[r2SCAN] Al4BNP4 [R3m, No. 160]: calculated Eg (direct) = 0.918 eV
[evGW0@r²SCAN] MgGa2SiN4 [I-42m], at 6 GPa: calculated energy gap = 5.1 eV
[LDA] ZrPbPtS6 [P3m1] (remark: doubtful: the gap is so narrow that the bands may be inverted): average electron effective mass = 0.52 m_0
[PBEsol] Au2AsPSe8 [C2, No. 5] (remark: without LO-TO splitting): maximum zone-center phonon frequency (no LO-TO splitting) = 429 1/cm
[PET-OMAD-S (machine-learned potential)] YRuZn2 [I4/mmm, No. 139]: stiffness matrix element C44 = 63.25 GPa, ν_VRH = 0.362, polycrystalline longitudinal elastic wave velocity vl = 4.523 km s⁻¹, vt (polycrystal) = 2.103 km s⁻¹, elastic-constant Debye temperature TD = 278.1 K
[PBEsol+SOC] BaSrZnAl [R3m, No. 160]: average DOS within approximately ±0.2 eV of the Fermi level = 1.117 states/eV per atom, average vF = 2.335 10⁵ m/s
[PBEsol] InGaAl3Sb5 [Imm2, No. 44]: reciprocal of the direction-averaged inverse hole effective mass = 0.109 m_0, isotropic shear modulus μ (Hill approximation) = 27.41 GPa, Hill-averaged Young's modulus = 69.73 GPa, ν_VRH = 0.272, theoretical Vickers hardness (Hv, empirical model) = 4.139 GPa
[PBEsol] CuSnBi [F-43m, No. 216]: softest optical mode frequency at q = 0 (negative if unstable) = 87.00 1/cm
[PET-OMat-S+D3(BJ) (machine-learned potential)] ZrS3 [P21/m, No. 11], under uniaxial strain of -1% in the [100] direction: atomic volume = 20 A^3/atom
[HSE12] HfAuZn2 [F-43m], on the lattice of HfPdZn2: calculated energy gap = 0.0 eV
[PET-MAD-S 1.6 (machine-learned potential)] SnGe4C [P3m1, No. 156]: isotropic shear modulus μ (Hill approximation) = 33.71 GPa, Hill-averaged Young's modulus = 86.94 GPa, stiffness matrix element C11 = 102.7 GPa, stiffness matrix element C12 = 44.02 GPa, stiffness matrix element C13 = 45.36 GPa, stiffness matrix element C33 = 154.5 GPa
[PBEsol] Mg4Sn3GeN8 [P1, No. 1]: mean high-frequency relative permittivity = 5.871, static refractive index n(0) averaged over directions = 2.423
[SCAN0] ordered Sn0.25Si0.75 [P-3m1, No. 164], under 1.5 GPa pressure (remark: doubtful): calculated energy gap = 1.2 eV
[HSE06] Nb4CuGa [I422, No. 97]: calculated energy gap = 0.0 eV
[HSE06] tetragonal SrC2: calculated Eg (direct) = 3.826 eV
[HSE06] Y2ZnTiO6 [R-3, No. 148]: K0 = 130 GPa
[r2SCAN] Ba4Tl3InSb4 [Cm, No. 8] (remark: without LO-TO splitting): maximum zone-center phonon frequency (no LO-TO splitting) = 128 1/cm
[WC] CdZn5S4Se2 [P3m1, No. 156], +2.25% shear, axes [11-20] and [1-100]: calculated Eg (direct) = 0.796 eV
[r2SCAN] Sc3In3Al2N8 [P2/m, No. 10], under uniaxial strain of -2% in the [010] direction: softest optical mode frequency at q = 0 (negative if unstable) = 88.38 1/cm, mean high-frequency relative permittivity = 7.505, static refractive index n(0) averaged over directions = 2.740
[r2SCAN] Cd2SrO3 [P-3m1, No. 164]: K0 = 126 GPa
[N12] FeRh2In [P4/mmm, No. 123], under uniaxial strain of -1.5% in the [100] direction: atomic volume = 15 A^3/atom
[evGW0@r²SCAN] TiSiC2 [P-4m2], +2% uniaxial strain along [001], other dimensions held: calculated Eg (direct) = 0.933 eV
[PET-OMat-S (machine-learned potential)] Sb2S2Te [R-3m] (remark: doubtful: it includes the strain energy of another functional's geometry): ΔEf = -0.1 eV/atom
[PBEsol] MgAs4 [P21/c]: atomic volume = 23 A^3/atom; vs experimental value: MgAs4 (P41212): volume 22.91 Å³/atom (diffraction)
[PET-OMat-S (machine-learned potential)] Ti6CN5 [P-6m2]: isotropic shear modulus μ (Hill approximation) = 134.6 GPa, Hill-averaged Young's modulus = 342.3 GPa, stiffness matrix element C11 = 474.6 GPa, stiffness matrix element C12 = 118.6 GPa, stiffness matrix element C13 = 98.13 GPa, stiffness matrix element C33 = 689.3 GPa
[PET-OMat-S (machine-learned potential)] WIrRh2 [Cmcm, No. 63]: K0 = 310 GPa
[r2SCAN] NaBeSb [P-6m2] (remark: doubtful): average electron effective mass = 0.37 m_0
[r²SCAN+D3(BJ)-ATM] Ag2SeI4 [I4/m]: average electron effective mass = 0.65 m_0
[PBEsol] MoP2 [Cmc21, No. 36], uniaxially strained by -1.5% along [100], zero transverse strain (remark: without LO-TO splitting): maximum zone-center phonon frequency (no LO-TO splitting) = 535 1/cm
[r2SCAN] TaZn3 [P-6m2, No. 187], using the TaAu3 cell parameters: calculated energy gap = 0.0 eV
[mBJ] MgGeAs2 [Pna21, No. 33]: average electron effective mass = 0.45 m_0
[LAK] Pb4CGe3 [P-4m2, No. 115], -3% biaxial strain parallel to (001): average DOS within approximately ±0.2 eV of the Fermi level = 0.203 states/eV per atom